DFT results

| crystal | symmetry | case | theory | remark | result | observed |
|---|---|---|---|---|---|---|
| Ag3Sn | #123 | - | r2SCAN | - | a-axis lattice constant 8.454 Å; lattice constant c 8.449 Å | - |
| BaCaCu2Si2 | #164 | - | SevenNet-l3i5 (machine-learned potential) | - | wavenumber of the lowest-lying optical phonon at the Brillouin zone centre (negative if imaginary) 67.29 1/cm | - |
| MgCdZn2O4 | I-4 | Ge substituting for Cd, 1 in 5 | r2SCAN | - | a-axis lattice constant 4.670 Å; lattice constant c 9.370 Å; average distance from the impurity site to the 4 nearest atoms 1.819 Å; atomic volume change ΔΩ/Ω0 -0.145 % | - |
| Rh4CoNi5(100) | #12 | film thickness 12.8 Å | r2SCAN | - | net magnetic moment μ 1.07 μB/atom | - |
| barium triselenide | #7 | neutral Se vacancy defect (Vac_{Se}) (site 2 of 3), 32-atom supercell | r2SCAN-L | - | calculated largest energy gap near the Fermi level 0.944 eV; calculated occupied-unoccupied gap 0.944 eV | undoped BaSe3 (P-421m): band gap = 1.6 eV (powder, optical absorption edge) |
| osmium disilicide(001) | #64 | film thickness 10.3 Å | MACE-MPA-0 (machine-learned potential) | - | surface energy σ 1.50 J m-2 | - |
| Na4MoN2SO | #1 | - | r2SCAN | doubtful | direction-averaged hole mass mh (harmonic mean) 4.792 m₀ | - |
| VWCr2 | #123 | Bi-on-W substitution (Bi_{W}), site fraction 1/8 | HISS | - | DOS within ~0.4 eV of EF 0.437 states/eV per atom | - |
| CrIr4 | I4/m | (001) surface, 5.7 Å film | PBEsol+DMFT | - | maximum PM-phase persistent d-shell moment 3.745 Bohr magnetons; largest unscreened (instantaneous) d-shell local moment 3.953 Bohr magnetons | - |
| Y2Pt2In3(001) | #12 | film thickness 13.6 Å | HISS | - | work function Φ 4.09 eV | - |
| ordered Zr0.5Ti0.5Se2 | #10 | - | rVV10 | - | DOS within ~0.4 eV of EF 0.304 states/eV per atom | - |
| MnRu3Ir2 | P2/m | - | PBEsol | - | calculated density 15.51 g/cm3; mean nearest-neighbour distance 2.610 Å; a-axis lattice constant 4.605 Å; lattice constant b 2.662 Å; lattice constant c 6.484 Å; β (conventional cell) 90.08 deg | - |
| Ti3Fe2Pd(110) | #123 | film thickness 10.1 Å | HSE06 | doubtful: it includes the strain energy of another functional's geometry | surface energy σ 2.49 J m-2 | - |
| ZrSnS3Se | #31 | two-dimensional crystal, 2 ML | HSE06+D3 | - | calculated min. direct gap 1.625 eV | - |
| Co6Ga5Ge | #65 | neutral Ga vacancy defect (Vac_{Ga}) (site 1 of 3), 36-atom supercell | r2SCAN | doubtful | DOS within ~0.4 eV of EF 0.461 states/eV per atom; spin polarization around the Fermi energy 16.94 %; total spin magnetic moment of the cell 5.661 Bohr magnetons; highest spin magnetic moment among all atomic sites 0.960 Bohr magnetons | - |
| NaAlSe2(110) | #122 | film thickness 11.7 Å | HSE06 | - | calculated VBM–CBM gap 3.58 eV | - |
| Rh2ZnGe | P4/mmm | (110) surface, 6.4 Å film | LDA | doubtful: it includes the strain energy of another functional's geometry | surface energy σ 1.56 J m-2 | - |
| Mn2GeBr6 | #12 | - | HISS | doubtful: differences from other cells or methods may come from unequal k-meshes, smearings or other settings | direction-averaged hole mass mh (harmonic mean) 1.026 m₀ | - |
| TiVO4 | #11 | - | PBEsol | - | B0 70 GPa | - |
| GaAlTeS | #156 | Bi-on-Te substitution (Bi_{Te}), site fraction 1/9 | LDA | - | calculated occupied-unoccupied gap 0.000 eV | - |
| ZrTiGe2O8(100) | #35 | film thickness 9.6 Å | HSE06 | - | calculated min. direct gap 2.800 eV | - |
| AuCu5 | - | (10-10) thin film, ~12 Å slab cut parallel to {11-20} of the hexagonal parent structure, with Ni occupying the outermost Cu sites | PBEsol | - | mean nearest-neighbour distance 2.433 Å; thickness t measured between outermost atomic centres 10.02 Å; nearest-neighbour distance from a substitution site to the rest of the slab 2.319 Å | - |
| Ru2Co3Ni | P3m1 | (11-20) surface, 5.2 Å film | HSE06 | doubtful: it includes the strain energy of another functional's geometry | surface energy σ 2.31 J m-2 | - |
| TaRuCo2 | I4/mmm | (100) surface, 5.5 Å film | HISS | - | DOS within ~0.2 eV of EF 0.689 states/eV per atom | - |